First-principles data

crystal & space group & case & functional & remark & result & observed \\
\hline
Na$_{12}$Co$_4$(CO$_3$)$_4$(PO$_4$)$_3$(SeO$_4$) & P1 & - & r²SCAN+U & - & bulk elastic modulus 65 GPa & - \\
chalcopyrite silver aluminum telluride & - & - & HSE06 hybrid DFT & - & volume 30.8 Å3/atom & volume = 29.31 Å³/atom (diffraction) \\
Zr$_5$Ge$_2$Te$_2$ & Cmce & - & r2SCAN meta-GGA & - & net spin moment 0.00 Bohr magnetons per atom & - \\
(102)-oriented Mg$_3$ZnTe$_4$ surface & I$\bar{4}$2m & - & r2SCAN meta-GGA & on (102), next to Te and Zn & DFT-r2SCAN reaction barrier for H$_2$ dissociation starting from the free molecule and clean surface 1.359 eV; activation barrier E$_a$ for H$_2$(ads) dissociation calculated with the r2SCAN functional 1.46 eV; r2SCAN saddle-point energy for H$_2$ dissociation 1.36 eV; dissociative chemisorption energy of H$_2$ with fragments on neighbouring sites at the r²SCAN level 1.29 eV & - \\
MnBe$_2$Si & I$\bar{4}$m2 & - & r2SCAN meta-GGA & - & net spin moment 0.00 Bohr magnetons per atom & - \\
InMo$_3$Te$_3$ & P6$_3$/m & - & Slack's formula on r²SCAN+rVV10's elastic constants & metallic, and in good metals electrons carry most of the heat; the lattice part leaves out scattering by electrons, so may be too high & Slack-model lattice thermal conductivity κ$_L$ at room temperature 2.0 W/(m·K) & - \\
BaZn$_2$Sn$_2$ & I4/mmm & - & r2SCAN meta-GGA & - & ΔH$_f$ -0.45 eV atom⁻¹ & - \\
(20$\bar{1}$)-oriented SbTe$_2$Se$_6$ surface & C2/m & - & r²SCAN+rVV10 & - & workfunction 5.43 eV & - \\
antifluorite magnesium silicide & - & - & derived from r²SCAN+rVV10, and from the RPA on the lowest face (on RPBE's orbitals, with r²SCAN+rVV10's relaxation) & - & Griffith fracture toughness K$_{Ic}$ from the RPA surface energy 0.414 MPa √m & - \\
La3AuN & Pnma & - & r2SCAN meta-GGA & - & net spin moment 0.00 Bohr magnetons per atom & - \\
SrPd6Ga4 & P-6m2 & - & r2SCAN meta-GGA & - & average formation energy E$_f$ for a vacancy set 0.99 eV & - \\
CdIn4Sb4Se & R3m & - & r²SCAN+rVV10 & - & bulk elastic modulus 46 GPa & - \\
PdSO$_3$ (palladium sulfite) & P2$_1$/m & (001) surface plane & r2SCAN meta-GGA & on (001), next to O & dissociative chemisorption energy of H$_2$ with fragments on neighbouring sites at the r²SCAN level -1.77 eV & - \\
half-Heusler NbRuSb & - & - & r2SCAN meta-GGA & - & crystallographic density D$_x$ 8.97 g/cc; ΔE vs. competing phases -215 meV/atom; cohesive energy E$_c$ 5.62 eV atom⁻¹ & - \\
TiRh4 & I4/m & neutral Rh vacancy, Rh-rich & r2SCAN meta-GGA & - & energy of formation 2.18 eV & - \\
Sc6GaTe3S2 & C2/m & - & r²SCAN+rVV10 & - & shear modulus G 52 GPa; Young's modulus E 128 GPa & - \\
wilkmanite (Ni3Se4) & C2/m & (001) surface, no spin & RPBE & - & surface energy σ 0.09 J m-2 & - \\
Ni$_5$Ga$_3$ & Cmmm & - & r2SCAN meta-GGA & - & shear modulus G 75 GPa; Young's modulus E 198 GPa & - \\
MgCd4Se5 & I-4 & interstitial F & r²SCAN+rVV10, against HSE06's band edges & - & donor energy level below the bottom of the conduction band 1.57 eV; acceptor charge transition level referenced to the VBM 0.37 eV; deepest defect energy level (above the VBM or below the CBM, whichever is closer) 0.37 eV & - \\
(111)-oriented Sr$_2$CuF$_6$ surface & Cmce & - & r²SCAN+U+rVV10 & - & surface energy σ 0.75 J m-2 & - \\
Bi$_4$Sb$_3$Te & Pm & - & r²SCAN+rVV10 & - & ΔH$_f$ -0.01 eV atom⁻¹ & - \\
CuMgVO$_4$ & Cmcm & - & r2SCAN meta-GGA & - & crystallographic density D$_x$ 4.39 g/cc; ΔE vs. competing phases 19 meV/atom; cohesive energy E$_c$ 5.37 eV atom⁻¹ & - \\
Co$_4$GaGe$_3$ & R3 & - & DFT (PBEsol) & - & bulk elastic modulus 186 GPa & - \\
TiV2O7 & Pa-3 & - & r2SCAN meta-GGA & - & crystallographic density D$_x$ 2.77 g/cc; ΔE vs. competing phases -18 meV/atom; cohesive energy E$_c$ 6.14 eV atom⁻¹ & - \\